Formula, Symmetry, System, lab value, Method, Remark, Result
GeMgO₃, "P4mm, #99", -, GeMgO3 (phase not stated): formation enthalpy -1208.3 kJ/mol (298 K), SevenNet-l3i5+D3(BJ) (machine-learned potential), -, ΔHf -1.95 eV atom⁻¹
Br₄I₂NbRb₂, "I4/mmm, #139", -, -, MS2, doubtful: it includes the strain energy of another functional's geometry, ΔHf -1.31 eV atom⁻¹
nickel silver copper germanide NiAgCu₁₂Ge₂, "Imm2, #44", -2.4% biaxial strain parallel to (001), -, r2SCAN, -, DOS within ~0.4 eV of EF 0.320 states/eV per atom; energy relative to the unstrained structure 10.95 meV/atom; average in-plane stress (σxx + σyy)/2 (tensile > 0) -5.850 GPa
intermetallic BaCu₂Ga₂, "P4/nmm, #129", -, -, PBEsol+U, -, DOS within ~0.2 eV of EF 0.636 states/eV per atom
Pd5GeP, P4/mmm, -, -, r2SCAN, -, DOS within ~0.2 eV of EF 0.432 states/eV per atom; polycrystalline shear modulus in the Voigt-Reuss-Hill approximation 48.80 GPa; Young's modulus E in the Hill approximation 134.1 GPa; elastic stiffness constant C11 233.0 GPa; elastic stiffness constant C12 177.6 GPa; elastic stiffness constant C13 132.6 GPa
hafnium zirconium carbide Hf₄ZrC₄, "I4/m, #87", -, -, PBEsol, -, ΔHf -0.94 eV atom⁻¹
CdCu₂GeSe₂Te₂, "Fmm2, #42", -, -, PET-OMAD-S (machine-learned potential), -, lowest q = 0 optical phonon frequency ν_opt (minus sign if imaginary) 40.81 cm⁻¹
C₂Cr₂N₃Zr₃, "I4mm, #107", -, -, MS1, -, DOS within ~0.2 eV of EF 0.206 states/eV per atom; DOS spin polarization near EF 26.52 %; maximum local spin moment 2.864 μ_B
PbSi4C5, Cm, -, -, r2SCAN, -, ΔHf 0.08 eV atom⁻¹
MgZnSSe, R3m, -, -, PBEsol, -, ΔHf -1.00 eV atom⁻¹
scandium carbide Sc₂C, "P-3m1, #164", -0.75% biaxial strain parallel to (0001), -, CHGNet 0.3.0 (machine-learned potential), -, atomic volume 17.9 Å^3/atom
AgCdGaSeTe₂, "Cc, #9", +1.5% biaxial strain parallel to (100), -, HSE06, -, computed energy band gap 0.95 eV
tungsten nickel gallium sulfide W₄NiGaS₈, "F-43m, #216", -, -, HSE06, doubtful: it includes the strain energy of another functional's geometry, ΔHf -0.65 eV atom⁻¹
TiRhCu2Ni2, Imm2, -, -, r2SCAN, -, DOS within ~0.2 eV of EF 0.764 states/eV per atom; polycrystalline shear modulus in the Voigt-Reuss-Hill approximation 88.50 GPa; Young's modulus E in the Hill approximation 232.1 GPa; Hill-averaged Poisson ratio 0.311; polycrystalline longitudinal sound velocity 5.986 km/s; transverse wave speed cT in a polycrystalline solid 3.132 km/s
TaW7, C2/m, -, -, GAM, -, atomic volume 16.1 Å^3/atom
AlAuCuInTe₄, "I-4, #82", -1.6% biaxial strain parallel to (110), -, optPBE-vdW, -, computed energy band gap 0.00 eV
Ba₃OS₄Si, "R3m, #160", P = 2 GPa, -, HSE06, -, ΔV/V0 -4.442 %
chromium zirconium tantalum carbide CrZrTaC₃, "Imm2, #44", -, -, r2SCAN, -, DOS within ~0.2 eV of EF 0.260 states/eV per atom; DOS spin polarization near EF 40.15 %; maximum local spin moment 2.607 μ_B
CGe₆Si, "P3m1, #156", -, -, r2SCAN, -, atomic volume 19.8 Å^3/atom
vacancy-ordered double perovskite Cs₂I₆Pt, -, -, "optical gap 1.3 eV (powder, UV-vis-NIR with integrating sphere)", HSE06@PBE, -, computed min. direct gap 1.303 eV
TaMnPd6, P4/mmm, at 15 GPa, -, r2SCAN-L, -, DOS within ~0.2 eV of EF 0.266 states/eV per atom; DOS spin polarization near EF 29.64 %; maximum local spin moment 3.999 μ_B
scandium platinum germanide ScPt₃Ge, "P4mm, #99", -, -, LDA, -, DOS within ~0.2 eV of EF 0.365 states/eV per atom
platinum aluminum germanide Pt₇AlGe₂, "I4/mmm, #139", -, -, r2SCAN, -, atomic volume 15.9 Å^3/atom
NbCoNi2Al4, P4/mmm, -, -, MS-B86bl, -, ΔHf -0.47 eV atom⁻¹
platinum silicide PtSi, "P6₃/mmc, #194", in the PtGe lattice, -, PBEsol, -, DOS within ~0.2 eV of EF 0.384 states/eV per atom; average electron speed at the Fermi level 8.396 10⁵ m/s; polycrystalline shear modulus in the Voigt-Reuss-Hill approximation 51.71 GPa; Young's modulus E in the Hill approximation 137.4 GPa; elastic stiffness constant C11 184.6 GPa; elastic stiffness constant C12 113.2 GPa
S₂Se₂TiW, "P-3m1, #164", in the NbWS₂Se₂ lattice, -, HSE03, -, computed energy band gap 0.00 eV
Ni₂O₁₀P₂U, "P-1, #2", -, -, HSE06, -, ΔHf -2.45 eV atom⁻¹
Co2AlSi2, P-3m1, -3% biaxial strain in the (0001) plane, -, PBEsol+DMFT, -, long-time d-shell moment in the paramagnet (maximum over sites) 0.037 μ_B; maximum instantaneous local moment of a d shell 1.269 μ_B; ratio of the quasiparticle effective mass to the band mass 1.162
palladium lithium antimonide Pd₅Li₂Sb, "I4/mmm, #139", in the Pd₅Cu₂Sb lattice, -, vdW-DF-cx, -, DOS within ~0.2 eV of EF 0.395 states/eV per atom
SiNH6F, R3m, at 0.5 GPa, -, r2SCAN+D3(BJ), -, optical transition energy (median) 10.84 eV
intermetallic Fe₅PdNi₆, "Cmmm, #65", uniaxial strain ε = -4.5% along [100], -, PBEsol, -, unit-cell edge length a 3.373 Å; cell length b 10.88 Å; c-axis length 7.218 Å; ρ 9.246 g/cm³; average nearest-neighbor distance ⟨dNN⟩ 2.440 Å; smallest first-neighbour distance of nickel 2.409 Å
SrMn7O12, Im-3, -3% biaxial strain in the (001) plane, -, PBEsol, -, atomic volume 9.6 Å^3/atom